Calculated properties

Ru2CaBaO6 [P4/mmm] by DFT-PBEsol => magnetic moment per atom 0.35 μB per atom
MnNiGeSn [F-43m] by AM05 => magnetic moment per atom 0.98 μB per atom
Au4V2HfSi4 [Immm] by DFT-PBE => magnetic moment per atom 0.00 μB per atom
InAgCoSb [Pmn21] by DFT-PBE => magnetic moment per atom 0.14 μB per atom
MnCdSi2O6 [C2/c] by DFT-r2SCAN => magnetic moment per atom 0.50 μB per atom
Pd6FeMn [Fm-3m], using the MnFeNi6 cell parameters by DFT-PBEsol => magnetic moment per atom 0.96 μB per atom
TiCo [Pm-3m], using the CoAl cell parameters by DFT-r2SCAN (remark: doubtful) => magnetic moment per atom 0.44 μB per atom
FeSbO4 [F222], (100) plane strained biaxially by +1.6% by PBE+U => magnetic moment per atom 0.00 μB per atom
NbCrS2O10 [P4], under uniaxial strain of +3% in the [100] direction by DFT-r2SCAN (remark: doubtful: the cells may be in different spin or electronic states, so their differences needn't come from the stated change) => magnetic moment per atom 0.21 μB per atom
Ni3Pt3Fe2 [Pmm2], (001) plane strained biaxially by +0.8% by DFT-PBE => magnetic moment per atom 1.17 μB per atom
CaCr4S8 [R-3m], spins alternating (10-10) planes by HSEsol => magnetic moment per atom 0.02 μB per atom
V3MoO8 [C2/m] by MS2 => magnetic moment per atom 0.42 μB per atom
SnAlCr4C2 [P-6m2] by DFT-PBEsol => magnetic moment per atom 0.12 μB per atom
In2EuAs2 [P63/mmc], under uniaxial strain of +2% in the [1-100] direction by PBE+D3(BJ)+U => magnetic moment per atom 1.40 μB per atom [lab value: unstrained In2EuAs2 (P63/mmc): saturation moment per atom = 1.38 μB (single crystal, in a saturating field, 2 K, magnetization isotherm)]
Y2Rh2CoSn5 [Cmc21] by DFT-PBE => magnetic moment per atom 0.00 μB per atom
CrZnLiF6 [P-31c] by PBE+U => magnetic moment per atom 0.33 μB per atom